Simulation summary

crystal, space group, theory, result, expt.
MnCl3, "Fddd, orthorhombic", DFT (PBE), "maximum magnetic moment on an individual atom 3.38 Bohr magnetons; magnetisation μ0M 0.00 T; lowest energy among non-FM spin configurations, referenced to FM -54 meV per magnetic atom", -
KLaTc2O6, "R-3, rhombohedral", r2SCAN+rVV10, maximum magnetic moment on an individual atom 1.53 Bohr magnetons; magnetisation μ0M 0.00 T, -
NaUOsO6, "P-31c, trigonal", DFT (r2SCAN), "maximum magnetic moment on an individual atom 1.19 Bohr magnetons; magnetisation μ0M 0.00 T; lowest energy among non-FM spin configurations, referenced to FM -45.2 meV per magnetic atom", -
beta-CrPO4, "Cmcm, orthorhombic", r2SCAN+U, "maximum magnetic moment on an individual atom 2.41 Bohr magnetons; magnetisation μ0M 0.00 T; lowest energy among non-FM spin configurations, referenced to FM -7 meV per magnetic atom", "ordered moment = 2.55 μB (for Cr, 5 K, powder neutron diffraction)"